Calculated properties

| Compound | Symmetry | System | Theory | Remark | Result | experiment |
|---|---|---|---|---|---|---|
| IrNaTe₂ | No. 194 | +1.5% (0001) biaxial strain, out-of-plane dimension fixed | HSE06 | - | calculated lowest direct band-gap energy E_dir 1.160 eV; strain energy 5.773 meV/atom; mean in-plane normal stress in the tension-positive convention 2.308 GPa | - |
| Sr3MgO | Pm-3m | - | AM05 | - | cell volume per atom 28.9 Å³ per atom | - |
| MoZn₃O₆ | No. 146 | -2% equibiaxial strain in (0001) | PBEsol | - | cell volume per atom 10.4 Å³ per atom | - |
| PbK₂SeSO₈ | No. 160 | - | MACE-MPA-0 (machine-learned potential) | - | θ_D from elastic constants 225.4 K | - |
| Mg2SnGeAs4 | I-4 | - | r2SCAN | - | longitudinal sound speed in the polycrystalline material 4.659 km s⁻¹; transverse sound velocity v_t of the polycrystalline aggregate 2.519 km s⁻¹; θ_D from elastic constants 282.1 K | - |
| HfTi₂N₃ | No. 71 | - | optB88-vdW | - | cell volume per atom 10.3 Å³ per atom | - |
| MnKSe₂ | No. 119 | with the lattice vectors of KMnTe₂ | PBEsol+SOC | - | magnetic moment 1.00 Bohr magnetons per atom | - |
| Li₂NaH₃I₂ClBr₃ | No. 1 | - | PBEsol+D3 | doubtful | hole effective mass (harmonic mean over directions) 3.609 m₀ | - |
| RhMoV₆ | No. 65 | - | LDA | - | DOS within ~0.2 eV of E_F 0.758 states/eV per atom | - |
| LaAsO₄ | No. 141 | - | HSE06 | - | largest normal-mode wavenumber at the simulation cell's Brillouin-zone center 872.1 cm^-1 | - |
| Bi₂SrBa₃O | No. 71 | - | HSE12+SOC | - | transverse sound velocity v_t of the polycrystalline aggregate 1.923 km s⁻¹; θ_D from elastic constants 193.0 K | - |
| KBaRu2O6 | Pmmm | - | MACE-MPA-0 (machine-learned potential) | - | wavenumber of the lowest-lying optical phonon at the Brillouin zone centre (negative if imaginary) 111.2 cm^-1 | - |
| Pb₃HgSe₄ | No. 215 | - | PBEsol | - | cell volume per atom 36.4 Å³ per atom | - |
| InP | - | - | CHGNet 0.3.0 (machine-learned potential) | without LO-TO splitting | highest-frequency Γ mode without LO–TO splitting 192 cm^-1 | highest zone-centre phonon 302 cm⁻¹ (zinc blende, confocal micro-Raman) |
| CsCl-type AgY | - | - | r2SCAN | - | DOS within ~0.2 eV of E_F 0.586 states/eV per atom; average Fermi velocity 6.149 10⁵ m/s; Drude plasma energy ħω_p averaged over directions 5.082 eV; direction-averaged resistivity scaling figure of merit (ρ_0λ) 12.62 10⁻¹⁶ Ω m² | - |
| Ag2PbSiS2Se2 | C2 | - | r2SCAN | - | E_form -0.49 eV atom⁻¹ | - |